Computed values

## sulvanite Cu₃NbSe₄
DFT (PBE) results
unit cell dimension a: 5.732 Å
lab value: a = 5.655 Å (powder XRD)

## BaFeF₄ [Cmc2₁], Cu incorporated on the Fe sublattice, site fraction 1/4
DFT (PBE) results
unit cell dimension a: 4.269 Å
c-axis length: 6.038 Å
average of the 6 shortest interatomic distances from the doping site: 2.263 Å
ΔV_atom/V_atom: 1.252 %

## ZnTe
DFT (PBE) results
unit cell dimension a: 6.163 Å
lab value: a = 6.102 Å (300 K)

## PtS [P4₂/mmc], Cl incorporated on the S sublattice, site fraction 1/16
r2SCAN meta-GGA results
unit cell dimension a: 3.501 Å
c-axis length: 6.147 Å
average of the 4 shortest interatomic distances from the doping site: 2.419 Å
ΔV_atom/V_atom: 0.889 %